Calculated properties

Q: What does r²SCAN give for a (10-10)-oriented hexagonal zirconium monophosphide surface?
A: The workfunction is 4.05 eV.

Q: What does r2SCAN+rVV10 give for HfBaAs2 (space group #166)?
A: The V/N is 26.3 A^3/atom.

Task: estimate the r2SCAN+U result for 2H delafossite cuprous chromite.
Answer: shear elastic modulus 57 GPa and Young's modulus of elasticity 155 GPa

Q: What does r2SCAN+rVV10 give for skutterudite Sn3Ir2Se3 (space group R-3)?
A: The bulk modulus is 109 GPa.

Q: What does r2SCAN+rVV10 give for GaInLi2Si2Te2Se6 (space group #1)?
A: The net magnetization is 0.00 μB/atom.

Task: estimate the r²SCAN result for a (110)-oriented GdLiGeSiN4 surface (space group #82) (remark: may be polar).
Answer: surface energy γ 2.04 J/m2

Task: estimate the HSE06 result for calcium nitride (space group #2).
Answer: calculated min. direct gap 1.16 eV
As measured, Ca3N2 (α, anti-bixbyite, Ia-3) has a band gap of 1.55 eV.

Task: estimate the r²SCAN result for IrRu2W (space group #40).
Answer: mean formation energy of a set of vacancies 3.20 eV

Q: What does GGA-PBEsol give for SnLa3N (space group #221)?
A: The calculated E_gap is 0.00 eV.

Task: estimate the r²SCAN result for PtCo (space group #129).
Answer: shear elastic modulus 92 GPa and Young's modulus of elasticity 245 GPa
In experiments on PtCo (phase not stated), the Young's modulus is 196.13 GPa (tempered after quenching, partly ordered).

Q: What does r2SCAN+rVV10 give for MgRb2S3 (space group #2)?
A: The weighted surface energy γ̄ (Wulff shape) is 0.36 J/m2, the surface area fraction of the dominant form on the equilibrium crystal shape is 23 %, the ECS flatness is 1.13, the equilibrium crystal shape (ECS) elongation is 1.23, the equilibrium morphology sphericity is 0.91 and the energy of formation of a 5 nm nanocrystal is -1.192 eV per atom.

Q: What does r²SCAN give for ruthenium diboride (space group #166)?
A: The V/N is 8.9 A^3/atom.
Experiment gives RuB2 (Pmmn) a volume of 8.97 Å³/atom (diffraction).

Q: What does an optimally tuned hybrid (PBE-based, with a spin-orbit correction) give for tetragonal Cu3AsS4?
A: The calculated energy difference ΔE_g between the smallest direct and fundamental band gaps using the optimally tuned (OT) hybrid is 0.05 eV.

Task: estimate the r2SCAN+rVV10 result for CdSHBr (space group #186).
Answer: ΔE_f -0.64 eV per atom

Task: estimate the r2SCAN+U+rVV10 result for Mo3ZnF20 (space group #2).
Answer: ΔE_f -2.51 eV per atom

Task: estimate the the study of adsorption in the RPA (on RPBE's orbitals and structures) result for a (110)-oriented zirconium diarsenide surface (space group #140) (sites: 2).
Answer: RPA energy of CO bound to a single surface atom minus that at its lowest-energy other site -0.42 eV

Q: What does r²SCAN give for CaPd2Ga2 (space group I4/mmm)?
A: The calculated density is 6.98 g/cm3, the formation energy ΔE_cp relative to the most competing phases is 19 meV atom⁻¹, the E_coh is 3.95 eV per atom and the DOS(E_F) is 0.44 per eV per atom.

Task: estimate the HSE06 result for CoMg5Cu3O9 (space group #2).
Answer: calculated E_gap 2.73 eV

Q: What does r²SCAN give for Hf4Al2CuCsN8 (space group #164)?
A: The calculated density is 8.52 g/cm3, the formation energy ΔE_cp relative to the most competing phases is 64 meV atom⁻¹, the E_coh is 6.17 eV per atom and the DOS(E_F) is 0.07 per eV per atom.

Q: What does r2SCAN+rVV10 give for a (1-11)-oriented beryllium fluoride surface (space group #2)?
A: The surface energy γ is 0.54 J/m2.

Q: What does r²SCAN give for Y2NS (space group R-3m)?
A: The bulk modulus is 126 GPa.

Task: estimate the r²SCAN result for a (021)-oriented CoFe2Ta2TiAs3 surface (space group #44) (spin-restricted) (remark: may be polar).
Answer: surface energy γ 2.41 J/m2

Q: What does r²SCAN give for a neutral Fe vacancy in FeCo3Pt2 (space group Cmmm)?
A: The net moment change per monovacancy (ΔM_vac) is -2.38 Bohr magnetons.

Task: estimate the r²SCAN result for Ti19Ge4N16 (space group #166).
Answer: bulk modulus 238 GPa

Q: What does r2SCAN+U give for VTi2O6 (space group #136)?
A: The ΔE_f is -3.00 eV per atom.

Q: What does HSE06 give for Nb4XeF22 (space group #1)?
A: The calculated E_gap is 5.20 eV.

Task: estimate the r²SCAN result for TiZr2Cr2O12 (space group #15).
Answer: net magnetization 0.00 μB/atom

Q: What does r²SCAN give for an interstitial helium atom in Ta2Hf4AlN8 (space group #139)?
A: The single-atom helium binding energy in the host is -0.76 eV, the ΔV_rel(He_i) is 1.3 Å^3 and the difference in total cell magnetic moment (with minus without one interstitial He atom) is 0.00 Bohr magnetons.

Task: estimate the HSE06 result for TaZn2N3 (space group #36).
Answer: calculated min. direct gap 3.58 eV and calculated energy gap including spin-orbit interaction 3.48 eV
Experiment gives TaZn2N3 (alloy, P63mc) a band gap of 2.4 eV (film, UV-Vis absorption).

Q: What does r²SCAN give for Fe9Ge2As (space group P63/mmc)?
A: The shear elastic modulus is 53 GPa and the Young's modulus of elasticity is 140 GPa.

Q: What does the study of doping limits (r2SCAN+rVV10, against HSE06's band edges) give for indium nitride (space group #160)?
A: The p-type Fermi level limit above E_v is 0.02 eV.

Task: estimate the r²SCAN result for zinc sulfate (space group #62).
Answer: V/N 11.4 A^3/atom
In the lab, it shows a volume of 11.48 Å³/atom (diffraction).